DFT results

With PBEsol, we obtain for NbVO5 (space group P4/nmm) (under uniaxial strain of -1% in the [001] direction) a hole mass (harmonic mean over directions) of 2.010 m_e.
Calculations on Ba2SrY3Ag3In3 (space group Imm2) with SevenNet-0 (machine-learned potential) yield a volume of 30.5 Å³/atom.
Calculations on In2Al3As3Bi2 (space group Imm2) with PET-MAD-S 1.6 (machine-learned potential) yield a lowest optical phonon at the zone centre (negative if imaginary) of 30.62 cm⁻¹.
Calculations on ordered Hf0.75Zr0.25O2 (space group I-42m) ((001) in-plane biaxial strain of +1%) with PET-OMAD-S (machine-learned potential) yield a volume of 11.1 Å³/atom.
Calculations on C6H23N3NiO7Se (space group P-1) with rVV10 (remark: without LO-TO splitting) yield a highest zone-center phonon frequency of 3361 cm-1.
Calculations on Ga2Al4As3N3 (space group P3m1) with PET-OMat-S (machine-learned potential) yield a bulk modulus of 90 GPa.
Calculations on ordered Al0.5Ga0.5N (space group P3m1) (P3m1-ordered, unlike-pair fraction 50%) with r2SCAN yield a lattice constant a of 3.145 Å, a lattice constant c of 10.19 Å, a density of 4.743 g/cm³ and a mean distance to the nearest neighbour of 1.905 Å.
With vdW-DF2, we obtain for B1 ScSb a volume of 27.7 Å³/atom. Experiment gives ScSb (Fm-3m) a volume of 24.87 Å³/atom (diffraction).
Calculations on MgLa3N (space group Pmmm) with SevenNet-0 (machine-learned potential) yield a lowest optical phonon at the zone centre (negative if imaginary) of -121.6 cm⁻¹.
Calculations on MgMoF6 (space group P-31c) (-0.8% biaxial strain in the (0001) plane) with HSE06 yield a net magnetic moment of 0.25 μB/atom.
With MACE-MPA-0 (machine-learned potential), we obtain for Sr2GeO2Te2 (space group C2/m) a formation energy of -1.70 eV/atom.
Calculations on ordered MnIn0.5Ga0.5 (space group P4/mmm) with PBEsol yield a volume of 14.6 Å³/atom.
Calculations on Pb2FeTaO6 (space group P4/mmm) with r2SCAN (remark: not the ground state; doubtful: the k-mesh, or the interpolation on it, may be too coarse) yield a largest spin moment on one atom of 4.105 μB. When Pb2FeTaO6 (alloy, R3m) is measured, the ordered moment is 3.08 μB (for Fe, 10 K, neutron powder diffraction).
With SOGGA, we obtain for Sr2CuFeO3Se (space group P4/nmm) a density of states within about 0.4 eV of the Fermi level of 0.371 states/eV per atom, a spin polarisation near the Fermi level of -65.56 % and a largest spin moment on one atom of 3.480 μB. As measured, it has an ordered moment of 4.07 μB (for Fe, 1.5 K, neutron powder diffraction).
Calculations on MnPd2Li (space group Fm-3m) (on the lattice of MnPd2Ga) with LDA yield a theoretical band gap of 0.00 eV.
With r2SCAN+D3(BJ), we obtain for C6H4N2O4 (space group P2_1/c) (P = 4.5 GPa) (remark: doubtful) a hole mass (harmonic mean over directions) of 2.324 m_e.
Calculations on Cu2InSn (space group Pmmn) (initial structure: P21/m) with r2SCAN+SOC (remark: doubtful: it includes the strain energy of another functional's geometry) yield a formation energy of 0.00 eV/atom.
Calculations on Mg2Pb5S5Se2 (space group Cm) (with the lattice vectors of Mg2Cd5S5Se2) with r2SCAN yield a theoretical band gap of 1.01 eV.
With r2SCAN+rVV10, we obtain for CoInAl2 (space group Cmcm) a density of states within about 0.2 eV of the Fermi level of 0.378 states/eV per atom.
With r2SCAN, we obtain for PbMoF6 (space group I4/m) a largest spin moment on one atom of 1.264 μB.
Calculations on Al3In3N3P2As (space group P1) with mBEEF yield a theoretical band gap of 0.00 eV.
With SevenNet-l3i5 (machine-learned potential), we obtain for PtCo2PdNi4 (space group P-4m2) a lowest optical phonon at the zone centre (negative if imaginary) of 90.62 cm⁻¹.
Calculations on Ir2NiSn (space group P4/mmm) with PBEsol yield a volume of 14.5 Å³/atom.
Calculations on Sr2LiAuO4 (space group P4/mmm) with SevenNet-l3i5 (machine-learned potential) yield a lowest optical phonon at the zone centre (negative if imaginary) of 80.52 cm⁻¹.